Simulation summary

Formula & Symmetry & System & Method & Remark & Result & measured \\
\hline
rhombohedral ordered Hg₀.₅Zn₀.₅O & R3̄m & - & r²SCAN & - & volume 13.4 Å³ per atom & - \\
trigonal Ca₂TeF₂ & P3̄m1 & - & r²SCAN, of the electrons alone, at long wavelengths & - & birefringence 0.159; refractive index 1.965 & - \\
monoclinic LaCuTeSe & P2₁/c & - & r²SCAN+rVV10 & - & lattice thermal conductivity in its best direction at 300 K by the Boltzmann equation in r2SCAN 2.42 W/(m K) & - \\
hexagonal ZnAl₂B₆ & P6/mmm & (0001) surface plane & r²SCAN+rVV10 & - & work function 4.79 eV & - \\
triclinic Na₃Li₂SrNbNiAs₄ & P1 & - & r²SCAN & - & volume 21.0 Å³ per atom & - \\
Rb2AgVSe4 & Fddd & - & r²SCAN+rVV10 & - & shear modulus 8 GPa; Young's modulus 22 GPa & - \\
tetragonal CuHg₃O₄ & P4̄ & - & r²SCAN+U & - & density 10.35 g/cm³; energy above competing phases 71 meV/atom & - \\
monoclinic Sc₅Se₄S₂ & C2/m & - & r²SCAN, from the optical spectrum & - & plasma energy of the free electrons 3.76 eV & - \\
cubic TiNb₃ & Fm3̄m & - & r²SCAN & - & energy of formation 0.04 eV per atom & - \\
rhombohedral MgZn₂O₃ & R3m & - & r²SCAN & - & calculated band gap 1.82 eV & MgZn2O3 (alloy, P63mc): band gap = 3.99 eV (film, optical transmission) \\
monoclinic Ni₄VO₄(PO₄)F₂ & Cc & - & r²SCAN+U & - & shear modulus 52 GPa; Young's modulus 137 GPa & - \\
CaNb2O6 & P-3 & - & r²SCAN, of the electrons alone, at long wavelengths & - & birefringence 0.394; refractive index 2.041 & CaNb2O6 (fersmite, Pbcn): refractive index = 2.07 (at 589 nm, least principal value, natural mineral, about 6 wt% rare-earth oxides and 2 wt% TiO2) \\
YB2C2 & P4/mbm & - & r²SCAN & - & phonon-limited resistivity at 300 K along the best direction in r2SCAN 16.70 μΩ cm; ratio of the highest to the lowest resistivity by direction in r2SCAN 1.03; phonon-limited resistivity at 77 K by Ziman's formula in r2SCAN 1.11 μΩ cm; rise of the phonon-limited resistivity with temperature at 300 K in r2SCAN 0.482 % per K; Drude lifetime of the electrons at 300 K in r2SCAN 10.6 fs; plasma energy in r2SCAN 5.22 eV & - \\
monoclinic calcium gallate & - & (101̄) surface plane & r²SCAN & - & surface energy 1.19 J/m² & - \\
Sc3As2S & Immm & - & r²SCAN+rVV10 & - & least plasma energy over polarisations 4.22 eV; ratio of the second-greatest to the greatest of the three principal plasma energies 0.97; share of sunlight that a flat surface absorbs 60 %; transmittance of daylight through a film 10 nm thick 43 %; plasmonic quality −ε1/ε2 at 633 nm 0.00; reflectance at 633 nm 32 % & - \\
tetragonal BaGeP₂ & I4̄2d & - & HSE06+D3 & - & calculated band gap 1.07 eV & - \\
tetragonal AlSi₂ & I4₁/amd & - & r²SCAN & - & volume 21.9 Å³ per atom & - \\
trigonal GaSi₂Se & P3m1 & (011̄6) surface plane & r²SCAN+rVV10 & may be polar & surface energy 1.18 J/m² & - \\
orthorhombic CuBS₂ & Pna2₁ & - & HSE & - & calculated band gap 3.30 eV & CuBS2 (I-42d): band gap = 3.61 eV (powder, UV-Vis diffuse reflectance) \\
monoclinic Ti₂Nb₃MoC₆ & C2/m & (101̄) surface plane & r²SCAN & - & surface energy 1.59 J/m² & - \\
orthorhombic NaRhGeO₄ & Pmmn & - & r²SCAN & - & energy of formation -1.59 eV per atom & - \\
tetragonal Tl₂HgSnS₄ & I4̄2m & - & r²SCAN & - & shear modulus 11 GPa; Young's modulus 28 GPa & - \\
Na2W2O7 & Cmc21 & - & r²SCAN & - & energy of formation -2.33 eV per atom & Na2W2O7 (Cmce): formation enthalpy = -2401 kJ/mol \\
cubic LiAuIn₂ & Fm3̄m & - & r²SCAN+rVV10 & - & energy of formation -0.30 eV per atom & - \\